formula, space group, case, functional, remark, result, measured
InAl₃As₃Sb, Cm, -, PBE, doubtful: it includes the strain energy of another functional's geometry, formation energy from the elements -0.3 eV per atom, -
WSTe, P3̄m1, "two-dimensional structure, thickness of 2 layers", HSE06@PBE, -, ionization potential 3.8 eV, -
GeSi7, R3m, "In substituting for Si (site 1 of 7), 1 in 28", RPBE, "doubtful: the moment doesn't fit the electron count, so bands are partly filled on this k-mesh", total spin magnetic moment of the cell 0.555 Bohr magnetons; largest on-site spin moment 0.040 Bohr magnetons, -
Y3Pd4, R-3, "neutral Pd-on-Y antisite, 28-atom cell", PBEsol, -, DOS within ~0.4 eV of EF 0.475 states/eV per atom, -
PdIn₂, -, "(010)-oriented slab, t_film ≈ 7 Å, surface ∥ parent {100}_tet, Au replacing the outermost In", WC, -, WF 4.7 eV, -
Sn₃Si₅, Pm, -, PBE, -, Hill shear modulus 34.82 GPa; modulus of elasticity (Hill average) 87.26 GPa; ν (Hill average) 0.253; estimated Vickers hardness (empirical correlation) 5.258 GPa, -
marcasite-type FeSe₂, Pnnm, -, HSE06, doubtful, computed lowest direct bandgap 2.101 eV, -
GeSb₂Se₂Te₂, R3m, "two-dimensional structure, 1 ML", PBE+rVV10L, -, computed lowest direct bandgap 0.832 eV, -
Li2GeWO6, R-3, -, PBE, -, Debye temperature ΘD from the average sound velocity 643.5 K, -
CoNi2Si6, P-3m1, -, PBEsol, -, formation energy from the elements -0.5 eV per atom, -
ZnCdSn4O6, Cm, -, PBE, -, directional harmonic mean hole mass ⟨1/mh*⟩⁻¹ 1.853 m_0; mixing energy relative to CdSn₂O₃ and ZnSn₂O₃ in the Cm structure 9.244 meV per atom, -
W, -, "(110) film, about 11 Å thick, with Ag for the outermost W", PBEsol, -, WF 4.7 eV, -
Ga4PAs2Sb, Pm, "neutral Ga vacancy (next to 3 As and 1 Sb), under -2.4% of biaxial strain in the (001) plane (on the ordered crystal's own axes), 32-atom cell", PBE, -, average displacement of first-nearest-neighbor atoms away from the defect site -0.376 Å; greatest distance moved by any host atom 0.550 Å, -
(1 0 0)-oriented TiNbGe₂Si₂ surface, C2, 4.3-Å-thick slab, r²SCAN, -, WF 4.4 eV, -
Ti₂TaAlC₂, P6₃mc, -, MACE-MPA-0 (machine-learned potential), -, Hill shear modulus 125.1 GPa; modulus of elasticity (Hill average) 305.6 GPa; single-crystal elastic constant C11 367.2 GPa; single-crystal elastic constant C12 99.96 GPa; single-crystal elastic constant C13 101.0 GPa; single-crystal elastic constant C33 309.3 GPa, -
FeGa, Pm-3m, "(110) surface, 8.1 Å film", r²SCAN, -, DOS within ~0.2 eV of EF 0.555 states/eV per atom; spin polarization P close to the Fermi level -49.99 %; largest on-site spin moment 2.883 Bohr magnetons, -
(0 0 1)-oriented PdSbSe surface, P2₁3, 6.3-Å-thick slab, r2SCAN+rVV10, -, ionization potential 4.9 eV, -
CaCuP, P6₃/mmc, "neutral vacant Ca site (Va(Ca)), relative to the pure elements, supercell of 24 atoms", WC, doubtful: it includes the strain energy of another functional's geometry, ΔEf 3.6 eV, -
Bi₂InSbTe₆, Cm, "two-dimensional structure, 1 ML", PBE+D3(BJ), doubtful, electron affinity χ 4.7 eV, -
HfNbCN, R3m, "Zr-on-Nb substitution (Zr(Nb)), substitution level 1/7", PBEsol, -, substitution energy E_sub -1.0 eV, -
beta-GaS, P63/mmc, "Se substituting for S, 1 in 16", SevenNet-0+D3(BJ) (machine-learned potential), -, substitution energy E_sub 0.3 eV, -
MgZn3Cd2O6, Cm, -, HSE06, -, computed energy gap 2.1 eV, -
AlTaO₄, P2/c, -, CHGNet 0.3.0+D3(BJ) (machine-learned potential), -, V/N 10 A^3/atom, AlTaO4 (C2/m): volume 11.73 Å³/atom (diffraction)
TaNb₅N₆, Pmm2, "F-on-N substitution (F(N)) (site 4 of 4), substitution level 1/12", PBE, doubtful: it includes the strain energy of another functional's geometry, substitution energy E_sub 2.3 eV, -